At the hybrid DFT (HSE06) level, AgBO2 (space group C2/c) shows a length of lattice vector a of 6.193 Å, a lattice parameter b of 8.546 Å, a unit-cell edge length c of 4.043 Å, a crystallographic density D_x of 4.979 g/cm³, a mean nearest-neighbour (NN) spacing of 1.650 Å and a β (conventional cell) of 110.1 degrees.

At the r2SCAN+D3(BJ)-ATM level, the CdO₂Sn(001) surface (space group P2₁/m, No. 11) (15.3 Å slab) shows an electron affinity χ of 3.99 eV.

According to DFT (r2SCAN), the (100) surface of ZrPdAg (space group I4mm) (8.7 Å film) has a γ_surf of 2.03 J m-2.

According to BEEF-vdW, a neutral Ca-on-Ba antisite in BaCa2Au2 (space group Cmc21) (30-atom cell) has a D(E) averaged from about 0.4 eV below to about 0.4 eV above E_F of 0.687 states/eV per atom.

At the DFT (PBEsol) level, a Ga-for-vanadium substitution (Ga_V) (site 3 of 3) in BaO₈V₃ (space group P2₁/m, No. 11) (1 out of 12) (remark: doubtful) shows a calculated widest gap in the density of states around E_F of 0.864 eV.

At the r2SCAN+D3(BJ) level, the (100) surface of Ti2NbGe2 (space group P4/mbm) (13.6 Å film) shows a D(E) averaged from about 0.2 eV below to about 0.2 eV above E_F of 0.695 states/eV per atom.

At the DFT (PBEsol) level, RuSc₆Se₂ (space group P6̄2m, No. 189) shows a formation energy from the elements of -0.88 eV atom⁻¹.

According to r2SCAN+SOC, the AgBaBiSr(110) surface (space group F4̄3m, No. 216) (5.7 Å slab) (remark: doubtful: it includes the strain energy of another functional's geometry) has a γ_surf of 0.48 J m-2.

At the hybrid DFT (HSE06) level, the Ag₂SrTe₂(101̄1) surface (space group P3̄m1, No. 164) (10.6 Å slab) shows a calculated direct band gap of 1.961 eV.

At the hybrid DFT (HSE06) level, a neutral Cu vacancy (next to 2 Au and 10 Cu) in AuCu3 (space group Pmmm) (32-atom cell, Au-rich) (remark: doubtful: it includes the strain energy of another functional's geometry) shows a formation energy E_f of 0.92 eV.

According to DFT-LDA, a Ta-for-Zr substitution (Ta_Zr) (13-fold site) in Bi₂RuZr₆ (space group P31m, No. 157) (1 out of 18) (remark: doubtful: it includes the strain energy of another functional's geometry) has a substitutional energy of 1.53 eV.

At the hybrid DFT (HSE06) level, Te substituting for Se (next to 4 Mg) in Mg4PbSe5 (space group Imm2) (10% Te) shows a length of lattice vector a of 4.303 Å, a lattice parameter b of 22.20 Å, a unit-cell edge length c of 6.149 Å, a doped-site bond distance d_avg, averaged over the 4 nearest neighbours of 2.770 Å and a relative variation of the volume per atom of 2.631 %.

At the SevenNet-l3i5 (machine-learned potential) level, NiO₃Pt (space group R3̄, No. 148) (remark: not the ground state) shows a K_0 of 156 GPa.

At the DFT (PBEsol) level, a Ca-for-K substitution (Ca_K) (site 1 of 2) in BaI₆K₂Sn (space group R3, No. 146) (1 out of 6) shows a substitutional energy of 0.43 eV.

At the HISS level, a Cd-for-Ga substitution (Cd_Ga) (site 1 of 3) in Au₃Ca₂Ga₄In (space group P4̄m2, No. 115) (dopant: Cd, 12.5%) shows a D(E) averaged from about 0.4 eV below to about 0.4 eV above E_F of 0.342 states/eV per atom.

At the DFT-LDA level, Ga₅Mn₂ (space group P4/mbm, No. 127) shows a net magnetization of 0.56 Bohr magnetons per atom. In the lab, Ga5Mn2 (P4/mbm) shows a saturation moment per atom of 0.3871 μB (magnetisation measurement).